Simulation summary

PBEsol gives CaCdZnO$_{3}$ (P3m1) (-1.5% biaxial strain in the (0001) plane) a calculated direct gap E$_{g}$,dir of 0.577 eV.
PBE gives HfGe2SiO8 (Cmmm) a hole eff. mass (directional harmonic avg.) of 1.744 m0.
PBE gives Au$_{5}$CoSn$_{6}$ (P$\bar{3}$m1) a calculated E$_{gap}$ of 0.00 eV.
HSE06@PBE predicts that BaSrOS (R3m) has a calculated direct gap E$_{g}$,dir of 3.661 eV.
PBEsol gives ordered TiGe$_{0.5}$Si$_{0.5}$ (C222) a ρ$_{calc}$ of 5.094 g/cm3, a mean NN distance of 2.503 Å, a unit-cell parameter a of 2.735 Å, a unit-cell edge length b of 6.829 Å, a c-axis length of 6.857 Å and an average distance from the Ti site to its 6 nearest neighbors of 2.588 Å.
r2SCAN gives Cr3Si (Pm-3n) a volume of 11.2 A^3/atom. Experimentally, it has a volume of 11.81 Å³/atom (diffraction).
PBE predicts that RuCo5Ni2Al18 (Cm) has a maximum local spin moment of 0.000 μB.
PBEsol gives Mg$_{6}$WTeO$_{12}$ (R$\bar{3}$) an ε(0) of 15.0.
LDA predicts that Li4TiO4 (Cmcm) (+1% uniaxial strain along [001], other dimensions held) (remark: doubtful) has a hole eff. mass (directional harmonic avg.) of 1.998 m0.
PET-OMat-S (machine-learned potential) predicts that SnHgSeTe (Pmm2) (+4.5% uniaxial strain along [010], other dimensions held) has a strain energy of 12.37 meV per atom and a uniaxial stress (tension positive) of 2.668 GPa.
PBE+U predicts that KLi$_{4}$VO$_{5}$ (P$\bar{1}$) has a total magnetic moment per atom of 0.00 μB/atom.
PBE+D3(BJ) predicts that ordered GaTe$_{0.5}$Se$_{0.25}$S$_{0.25}$ (Pm) has a mean NN distance of 2.474 Å, a unit-cell parameter a of 6.692 Å, a unit-cell edge length b of 3.902 Å, a c-axis length of 8.492 Å, a lattice parameter β (conventional cell) of 107.3 ° and an average distance from the Ga site to its 4 nearest neighbors of 2.522 Å.
PBE predicts that ordered AlP$_{0.5}$As$_{0.5}$ (P$\bar{4}$m2) has a calculated E$_{gap}$ of 1.58 eV.
PBEsol gives Ge2SSe (R-3m) (at 0.5 GPa) a lowest zone-centre optic mode frequency (negative when imaginary) of -79.27 cm-1.
PBEsol predicts that TlLuO$_{2}$ (R$\bar{3}$m) has a calculated direct gap E$_{g}$,dir of 1.362 eV.
PET-OMat-S (machine-learned potential) gives Ir$_{2}$Ag$_{3}$Cu$_{11}$ (P3m1) a volume of 13.4 A^3/atom.
PBE+D3(BJ) predicts that W$_{3}$ZrSe$_{8}$ (P$\bar{6}$m2) has a volume of 20.8 A^3/atom.
PBEsol gives GaTiO3 (R-3) a heat of formation of -2.42 eV/atom.
PBEsol predicts that Nb2Se5 (I4/mmm) (at 4 GPa) has a volume of 34.3 A^3/atom.
GFN1-xTB (tight binding) predicts that Zr2SSe3 (P3m1) (remark: doubtful: it relaxed to a cell whose proportions differ from the given one's by over 8%) has a lowest zone-centre optic mode frequency (negative when imaginary) of 23.80 cm-1.
PBEsol predicts that Cs$_{2}$BaSnI$_{6}$ (P4/m) (+1% biaxial strain in the (001) plane, other dimensions held) has a strain energy of 0.967 meV per atom and a direction-averaged in-plane stress σ$_{ip}$ (positive for tension) of 0.315 GPa.
r2SCAN predicts that ordered In$_{0.5}$Al$_{0.5}$N (P$\bar{6}$m2) (at 8 GPa) has an average electron effective mass of 0.18 m0.
PET-OMat-S (machine-learned potential) predicts that Ba$_{2}$TiSnO$_{6}$ (Fm$\bar{3}$m) (-0.8% biaxial strain in the (001) plane) has a strain energy of 1.572 meV per atom and a direction-averaged in-plane stress σ$_{ip}$ (positive for tension) of -2.297 GPa.
PBEsol predicts that ordered In$_{0.5}$Al$_{0.5}$P$_{0.5}$Sb$_{0.5}$ (Pmm2) (+2.4% uniaxial strain along [001]) has a calculated direct gap E$_{g}$,dir of 0.160 eV.
PET-OMat-S (machine-learned potential) gives L21 NbFe$_{2}$Al (-1.5% biaxial strain in the (001) plane) (remark: without LO-TO splitting) a top zone-centre optical mode of 352 cm-1.
PBE+D3(BJ) gives a 2D sheet of CdBr$_{2}$ a mean 2D Young's modulus of 24.86 N/m.
PBEsol gives Fe$_{5}$Co$_{2}$MnNi$_{2}$ (P4/mmm) a ρ$_{calc}$ of 8.641 g/cm3, a mean NN distance of 2.416 Å, a unit-cell parameter a of 2.850 Å, a c-axis length of 13.48 Å and an average distance from the Mn site to its 14 nearest neighbors of 2.590 Å.
vdW-DF-cx gives ordered PdSi$_{0.5}$Ge$_{0.5}$ (P2$_{1}$) a mean density of states in a window of roughly ±0.2 eV centred on E$_{F}$ of 0.307 states/eV per atom.
r2SCAN+rVV10 predicts that Sc$_{6}$AlN$_{7}$ (C2/m) (remark: doubtful) has an average electron effective mass of 0.27 m0.
PBE predicts that ferroelectric orthorhombic HfO$_{2}$ (remark: doubtful: it includes the strain energy of another functional's geometry) has a heat of formation of -3.59 eV/atom. In experiments on HfO2 (phase not stated), the formation enthalpy is -1094 kJ/mol.
PBE predicts that SrPbTi$_{2}$O$_{6}$ (Pmm2) (remark: doubtful) has a hole eff. mass (directional harmonic avg.) of 1.455 m0.
PBEsol predicts that T2-MgAl$_{2}$C$_{2}$ (-0.8% biaxial strain in the (11-20) plane) has a volume of 11.2 A^3/atom. Experiment gives unstrained MgAl2C2 (P-3m1) a volume of 11.49 Å³/atom (298 K, diffraction).